Calculated properties

According to DFT (PBEsol), CsRb2Au3As2 (#166) has a volume of 30 Å³ per atom. According to TASK, a 2D slab of NiO2 (nickel(IV) oxide) (bilayer, parallel stacking, O above subsurface O) has an ionization potential of 8.5 eV. At the DFT (PBEsol) level, TaFe4Zn (#216) shows a longitudinal speed of sound in a polycrystal of 5.776 km/s, a transverse speed of sound in a polycrystal of 3.118 km/s and an elastic Debye temperature of 451.6 K. At the DFT (r2SCAN) level, MgPt2Si2 (#63) shows a volume of 16 Å³ per atom. At the DFT (r2SCAN) level, MoCoRhAl3 (#51) (superlattice with 2/2 periodicity) shows a theoretical band gap of 0.0 eV. According to HSEsol, CsKBa2Sb2 (#164) (superlattice with 1/1 periodicity) has a volume of 39 Å³ per atom. According to MACE-MPA-0 (machine-learned potential), MgTaPt2 (#123) has a volume of 16 Å³ per atom. According to DFT (PBEsol), HfTiAg2 (P4mm) (1 + 1 superlattice) has a formation energy of -0.1 eV per atom. According to DFT (PBEsol), Mn2CoIn (#216) (remark: not the ground state) has a volume of 14 Å³ per atom. At the DFT (r2SCAN) level, Ba2CPNBr2 (Cm) shows a volume of 31 Å³ per atom. According to HISS, CaPd2SnSi (I4mm) (remark: doubtful: it relaxed to a cell whose proportions differ from the given one's by over 8%) has a theoretical band gap of 0.0 eV. According to revTPSS, Ta2WMn (P4/mmm) has a density of states within about 0.4 eV of the Fermi level of 0.569 states/eV per atom. At the HSE06+D3(BJ) level, 2H-tantalum disulphide (#194) shows a theoretical band gap of 0.0 eV. At the MACE-MPA-0+D3(BJ) (machine-learned potential) level, BaSr2TeSe2 (#9) shows a volume of 34 Å³ per atom. At the MS-B86bl level, HfSb2 (P4/nmm) shows a volume of 24 Å³ per atom. Experimentally, HfSb2 (Pnnm) has a volume of 24.00 Å³/atom (diffraction). At the DFT (r2SCAN) level, ZrTiMn2Co2Ga2 (#115) (superlattice with 2/2 periodicity) (remark: doubtful) shows a density of states within about 0.4 eV of the Fermi level of 0.772 states/eV per atom, a spin polarisation near the Fermi level of -32.08 % and a largest spin moment on one atom of 3.552 μB. According to DFT (r2SCAN), Fe3Al (Pm-3n) has a volume of 12 Å³ per atom. According to DFT (LDA), Ag2AlGaS4 (#156) (superlattice with 1/1 periodicity) (remark: doubtful: it includes the strain energy of another functional's geometry) has a formation energy of -0.7 eV per atom. According to DFT (r2SCAN), ordered Zr0.5Ti0.5Ge2 (#22) (superlattice with 1/1 periodicity) has a density of states within about 0.4 eV of the Fermi level of 0.346 states/eV per atom. According to HISS, Sc2HfTl (#123) has a theoretical band gap of 0.0 eV. According to DFT (r2SCAN), SnS2 (I-42d) has a mean electron effective mass of 0.38 electron masses. According to DFT (PBEsol), Ti4Fe3Ir (P4/mmm) has a lattice constant a of 2.948 Å, a lattice constant c of 11.92 Å, a density of 8.833 g/cm³, a mean distance to the nearest neighbour of 2.534 Å and a mean distance from Ti to its 13 nearest neighbours of 2.703 Å. At the DFT (r2SCAN) level, Ca2Co2SnSi (#11) (superlattice with 2/2 periodicity) shows a density of states within about 0.4 eV of the Fermi level of 0.662 states/eV per atom. At the MACE-MPA-0 (machine-learned potential) level, CuNiO2 (Pmmm) (3 + 3 superlattice) shows a bulk modulus of 109 GPa. At the PET-MAD-S 1.6 (machine-learned potential) level, Cr3Si-type Mo3Sn shows a formation energy of 0.0 eV per atom. At the WC level, TaN (tantalum(III) nitride) (#194) (remark: doubtful: it includes the strain energy of another functional's geometry) shows a formation energy of -1.2 eV per atom. In experiments on TaN (phase not stated), the formation enthalpy is -58.2 kcal/mol, or -1.26 eV/atom (298 K). At the DFT (PBEsol) level, PdCd4Au2 (#115) shows a density of states within about 0.4 eV of the Fermi level of 0.335 states/eV per atom. At the hybrid DFT (HSE06) level, RbTlK2Cd2O4 (#99) (superlattice with 1/1 periodicity) shows a theoretical band gap of 1.5 eV. At the DFT (r2SCAN) level, NiCuSn4 (#123) shows a formation energy of 0.0 eV per atom. At the DFT (PBEsol) level, RbAlAsH (#160) shows a theoretical band gap of 2.1 eV. At the hybrid DFT (HSE06) level, ordered Ru2Si0.5Ge0.5 (#26) (superlattice with 1/1 periodicity) shows a density of states within about 0.4 eV of the Fermi level of 0.548 states/eV per atom. According to hybrid DFT (HSE06), PtPdFe3 (#107) has a density of states within about 0.4 eV of the Fermi level of 0.430 states/eV per atom, a spin polarisation near the Fermi level of -53.54 % and a largest spin moment on one atom of 3.328 μB.